DFT results

monoclinic Cs4HCl2Br (space group No. 10), neutral missing Cl atom (site 2 of 2), 32-atom supercell | GGA-PBEsol | calculated widest gap near the Fermi level 2.273 eV | calculated gap between filled and empty levels 0.429 eV
HgPF6Br, 2D form | HSE (remark: doubtful) | electron affinity 7.2 eV
marcasite-type nickel diselenide (100) surface (space group No. 58), 9.7 Å thick film | r2SCAN+rVV10 | surface energy 0.9 J/m²
orthorhombic AgCNS (space group Pnnm), Bi substituting for Ag, 1 in 8 | HSE | calculated widest gap near the Fermi level 2.162 eV | calculated gap between filled and empty levels 2.162 eV [expt.: AgCNS (C2/c): band gap = 3.4 eV (powder, nanostructure, diffuse reflectance)]
tetragonal Cu2ZnGeTe4 (space group No. 82), Nb-on-Cu substitution (site 2 of 2), 1 in every 8 substituted | r²SCAN | lattice constant a 6.082 Å | lattice constant c 12.11 Å | mean distance from the doped site to its 4 nearest neighbours 2.689 Å | change in volume per atom 2.944 %
tetragonal LaRu2Sb2 (101) surface (space group No. 139), 8.2 Å thick film | r²SCAN | work function 4.5 eV
YSc5InN7 (space group R3m), Pb substituting for Sc (site 2 of 5), 1 in 15 | GGA-PBEsol (remark: doubtful) | net spin moment of the cell 0.339 μB | largest spin moment on one atom 0.067 μB
Ba3AlN3 (space group P63/m), (0001) surface, 11.1 Å film | PBEsol+D3(BJ) | calculated band gap 0.7 eV
YSc4 (space group I4/mmm), (110) surface, 9.3 Å film | LDA | work function 3.0 eV
tetragonal PtAgCu2 (space group No. 139), Au-on-Cu substitution, 1 in every 16 substituted | vdW-DF2 | density of states within about 0.4 eV of the Fermi level 0.289 states/eV per atom
cubic MnCo2Zn (space group No. 225) | GGA-PBEsol | lattice constant a 5.601 Å | density 9.003 g/cm³ | mean distance to the nearest neighbour 2.425 Å | mean distance from Zn to its 8 nearest neighbours 2.425 Å
tetragonal BaAl2Sn2 (100) surface (space group No. 129), 10.1 Å thick film | TASK | density of states within about 0.2 eV of the Fermi level 0.313 states/eV per atom
orthorhombic HfNiP (space group No. 62) | N12 | density of states within about 0.4 eV of the Fermi level 0.494 states/eV per atom
tetragonal Fe3B2 (space group No. 127) | PET-OMat-S (machine-learned potential) | volume 9 Å³ per atom
tetragonal ScAsS (100) surface (space group No. 129), 10.9 Å thick film | r2SCAN+D3(BJ)-ATM | surface energy 0.9 J/m²
L21 NbRu2Al, Sb-on-Ru substitution, 25% Sb-doped | GGA-PBEsol | density of states within about 0.4 eV of the Fermi level 0.503 states/eV per atom